DFT results

Within BEEF-vdW, a niobium substitutional on chromium (NbCr) in CrPt6In (P4/mmm, #123) (1-in-4 replacement) (remark: doubtful: it includes the strain energy of another functional's geometry) is found to have a substitution energy E_sub of -2.20 eV.

Within HISS+SOC, a sheet of Li2PdI6 (P-31m) (1 layer) is found to have a calculated band gap of 1.30 eV.

Within r2SCAN, a neutral nitrogen vacancy defect (VN) in a sheet of GaBNP (32-atom simulation cell) is found to have a total spin magnetic moment of the cell of 1 Bohr magnetons and a highest spin magnetic moment among all atomic sites of 0.330 Bohr magnetons.

Within PBEsol, Hf5Fe4Ga (P4/mmm, #123) (remark: doubtful) is found to have a spin polarization near E_F of 50.87 %.

ZnCdAs8 (P-1, #2) was studied in MACE-MPA-0 (machine-learned potential), where its bulk elastic modulus equals 48 GPa.

A neutral carbon-on-nitrogen antisite (CN) (site 3 of 3) in Hf4Zr2CN5 (C2/m, #12) (36-atom simulation cell) was studied in HSE06, where its electronic DOS in a window of about ±0.4 eV centered on the Fermi energy equals 0.229 states/eV per atom.

the (010) Sr2ZnPBi surface (P2_1/m, #11) (4.5-Å-thick slab) was studied in r2SCAN+SOC (remark: doubtful: it includes the strain energy of another functional's geometry), where its surface energy γ equals 0.69 J m-2.

the (100) TaAuAl surface (P4/nmm, #129) (8.5-Å-thick slab) was studied in r2SCAN+SOC, where its electronic DOS in a window of about ±0.2 eV centered on the Fermi energy equals 0.552 states/eV per atom.

Within HSE06, a calcium substitutional on lanthanum (CaLa) (4-fold site) in La3NbO7 (Cmcm, #63) (16.7% Ca-doped) is found to have a total spin magnetic moment of the cell of 1 Bohr magnetons.

Within r2SCAN+D3(BJ), an arsenic substitutional on sulfur (AsS) (site 2 of 4) in HfTiS2Se2 (P3m1, #156) (1-in-12 replacement) is found to have an a of 3.593 Å, a lattice constant c of 23.55 Å, an average nearest-neighbor distance at the 3-coordinate dopant site of 2.624 Å and a relative variation of the volume per atom of -1.038 %.

A bromine substitutional on tellurium (BrTe) (site 2 of 2) in Pt3Se4Te2 (R3, #146) (1-in-8 replacement) was studied in r2SCAN, where its electronic DOS in a window of about ±0.4 eV centered on the Fermi energy equals 0.319 states/eV per atom.

the (010) SrTaF7 surface (P2_1/m, #11) (7.2-Å-thick slab) was studied in MS-PBEl (remark: doubtful: it includes the strain energy of another functional's geometry), where its surface energy γ equals 0.14 J m-2.

Within r2SCAN, an arsenic substitutional on silicon (AsSi) in TaSi2 (tantalum disilicide) (P3_112, #151) (1-in-18 replacement) is found to have a substitution energy E_sub of 0.60 eV.

A neutral O vacancy (6-fold site) in Li6PO5Br (F-43m) (52-atom cell) was studied in AM05, where its calculated max. energy gap near E_F equals 3.369 eV and its calculated energy gap between occupied and unoccupied states equals 2.314 eV.

YPt2Cu (I4/mmm, #139) was studied in r2SCAN+SOC, where its ΔH_f equals -0.77 eV/atom.

Within PBEsol, a neutral palladium-on-aluminum antisite (PdAl) in Pd7Al (Fm-3m, #225) (32-atom supercell, Al-rich conditions) (remark: doubtful) is found to have a formation energy of 2.89 eV.

Within optB88-vdW, La4Y4BiSb3 (I4mm, #107) (remark: doubtful: it includes the strain energy of another functional's geometry) is found to have a ΔH_f of -0.85 eV/atom.

A neutral selenium vacancy defect (VSe) (site 1 of 6) in Ge8SSe6Te (P1, #1) (32-atom simulation cell) was studied in LDA, where its calculated energy gap between occupied and unoccupied states equals 0.000 eV.

Within r2SCAN, the (001) LaRhSi surface (P2_13, #198) (9.5-Å-thick slab) is found to have a vacuum work function of 3.18 eV.

Within PBEsol+DMFT, Ca3FeN3 (Cmcm, #63) is found to have a largest screened d-shell local moment in the paramagnetic phase of 2.624 Bohr magnetons and a largest equal-time local magnetic moment of any d shell of 2.891 Bohr magnetons.

The (11-20) surface of V4ZnC2S (P-6m2) (4.5 Å film) was studied in r2SCAN, where its surface energy γ equals 2.25 J m-2.

In the lab, Ba2CoWO6 (Fm-3m) shows a saturation moment per atom of 0.21 μB (in a saturating field, 1.6 K, pulsed-field magnetization). Within SCAN, Ba2CoWO6 (Fm-3m) is found to have a net spin moment of 0.30 μ_B/atom.

Within r2SCAN+rVV10, an indium substitutional on germanium (InGe) in Mn2PtGe (P4/mmm, #123) (1-in-8 replacement) is found to have an electronic DOS in a window of about ±0.4 eV centered on the Fermi energy of 0.520 states/eV per atom, a spin polarization near E_F of -2.52 %, a total spin magnetic moment of the cell of 63.29 Bohr magnetons and a highest spin magnetic moment among all atomic sites of 3.993 Bohr magnetons.

the (110) AuSn4 surface (I4_1/a, #88) (6.6-Å-thick slab) was studied in LDA, where its electronic DOS in a window of about ±0.2 eV centered on the Fermi energy equals 0.462 states/eV per atom.